formula	space group	case	theory	theoretical band gap [eV]	expt.
InGa3TeSe3	P3m1	+3% uniaxial strain along [11-20]	PBE+D3(BJ)	0.0	-
BaSrHf2O6	Cmmm	+1.5% uniaxial strain along [100]	HSE06@PBE	5.3	-
Mg2SnGeO6	R3	-1% biaxial strain in the (11-20) plane	HSE06@PBE	3.9	-
PbHfSi3O9	P-6c2	-	HSE06@PBE	5.1	-
YScInN3	P3m1, trigonal	-	revPBE	1.2	-
L12 Ni3Al	-	+2.4% uniaxial strain along [001]	PBE	0.0	unstrained Ni3Al (Cu3Au type, Pm-3m): band gap 0 eV (a metal, no gap)
BaFe2PbO6	P4/mmm, tetragonal	-2.4% biaxial strain in the (001) plane	PBEsol	0.0	-
Ge3N4	P31c, trigonal	-	WC	2.2	-
TiNbCo4Al2	P-4m2	+1% biaxial strain in the (001) plane	PW91	0.0	-
TiGeO4	P-4m2, tetragonal	-	GW (G0W0@PBE)	3.3	-
NbSn2	Fddd, orthorhombic	-	WC	0.0	band gap 0 eV (a metal, no gap)
GaTe	-	freestanding sheet	PBE0@PBE	2.8	-
GaAlNP	P3m1, trigonal	-0.8% biaxial strain in the (0001) plane	r2SCAN	0.0	-
Pb2ZrTiO6	Pmm2, orthorhombic	+2% uniaxial strain along [001]	r2SCAN	2.7	-
BaHF	F-43m, cubic	-	GW (G0W0@PBE)	6.3	-
monoclinic H2CdO2	-	+1% uniaxial strain along [100]	HSE06@PBE	3.2	H2CdO2 (P-3m1): band gap 4.45 eV (nanostructure, 40 nm, optical absorption)